Calculated properties

- Al₆Cu₃Pt in P3m1, no. 156: GGA-PBEsol computed energy band gap 0.0 eV
- Tl3SO3F3 in R3: HSE computed energy band gap 3.3 eV
- Sc2In2GaN5 in R3m: GGA-PBEsol computed energy band gap 0.9 eV
- GeSb₂Te₄, 2D sheet, -1% uniaxial strain along the shortest lattice vector: HSE06@PBE computed energy band gap 0.7 eV
- Al₃PtIr₂ in P4/mmm, no. 123, same cell size and shape as Co₂PtAl₃: mBEEF computed energy band gap 0.0 eV
- Cs₂N₃I in P4/mbm, no. 127: HSEsol computed energy band gap 5.2 eV
- Al₄CdSbAs₃Se in Pm, no. 6, ε_biax = +2.25% in the (100) plane: mBEEF computed energy band gap 1.3 eV
- Sc₂CI₂ in P3̄m1, no. 164, (0001) plane strained biaxially by -1.5%, remaining dimensions unchanged: r2SCAN+rVV10 (remark: doubtful: the gap is so narrow that the bands may be crossed or inverted) computed energy band gap 0.1 eV
- C₆H₆N₂O₂Te in P1̄, no. 2, (001) plane strained biaxially by +2%, remaining dimensions unchanged: rVV10 computed energy band gap 2.1 eV
- ordered Hf₀.₈Ti₀.₂SSe in P3m1, no. 156, ε_biax = +1% in the (0001) plane: r2SCANh computed energy band gap 0.9 eV
- ZnHg₅S₂Te₄ in P3m1, no. 156: WC computed energy band gap 0.0 eV
- La₂MgO₄ in Cmce, no. 64: HSE computed energy band gap 4.9 eV
- ordered LaTa₀.₅Nb₀.₅N₂O in Pm, no. 6: GGA-PBEsol computed energy band gap 1.1 eV
- W₂V in P2₁/m, no. 11: LDA computed energy band gap 0.0 eV
- NiIr₃La₂P₄ in P4̄m2, no. 115, applied [110]–[001] shear of +3.6%: HSE computed energy band gap 0.0 eV
- As₄SO₇ in P1̄, no. 2: HSE06+D3(BJ) computed energy band gap 4.1 eV
- Sn₂MnZr₆ in P6̄2m, no. 189, 4 GPa: HSE computed energy band gap 0.0 eV
- V₅Ge₃ in P6₃/mcm, no. 193, ε = +2% along [11̄00], all other strain components zero: r²SCAN (remark: doubtful) computed energy band gap 0.0 eV; vs experiment: unstrained V5Ge3 (I4/mcm): band gap 0 eV (metallic, no gap)
- BiScO₄ in Cmmm, no. 65, ε_biax = +0.5% in the (010) plane: evGW0@r2SCAN computed energy band gap 2.0 eV
- Cs₂GeBr₃Cl₂I in Cm, no. 8: DD-r2SCANH computed energy band gap 2.3 eV
- AgCuBa₂Sb₂ in P6̄m2, no. 187, under uniaxial strain of -2% in the [112̄0] direction: B3PW91 computed energy band gap 0.7 eV
- cubic perovskite BiBaO₃, 4 GPa: HSE12s computed energy band gap 0.0 eV
- Au₄HfMg₃ in P4/mmm, no. 123: HSE computed energy band gap 0.0 eV
- LuSF in R-3m, +2.25% shear strain between [0001] and [11-20]: DD-PBE0 computed energy band gap 3.8 eV
- ordered Sn₀.₆Ge₀.₄ in Cm, no. 8, applied [100]–[010] shear of +2.4%: GGA-PBEsol computed energy band gap 0.0 eV
- ZnSnSe₂ in P3m1, no. 156, 4 GPa: evGW@r2SCAN computed energy band gap 0.5 eV
- TaLi₃O₄ in Pmma, no. 51: DD-r2SCANH computed energy band gap 3.5 eV; vs experiment: TaLi3O4 (alloy, Fm-3m): band gap 4.65 eV
- Cu₃Ag₅ in P2/m, no. 10, ε_biax = +1.6% in the (001) plane: rMGGAC computed energy band gap 0.0 eV
- NiPt₅Ge₃ in Amm2, no. 38: r²SCAN computed energy band gap 0.0 eV
- CoRu₃NbTi₃ in Amm2, no. 38: PBEsol+DMFT computed energy band gap 0.0 eV
- TeAsCl in P3m1, no. 156: DD-PBE0 computed energy band gap 1.6 eV
- ordered W₀.₂₅Mo₀.₇₅Se₂ in P6̄m2, no. 187, ε_biax = -2% in the (0001) plane: GW (G0W0@r2SCAN) computed energy band gap 1.4 eV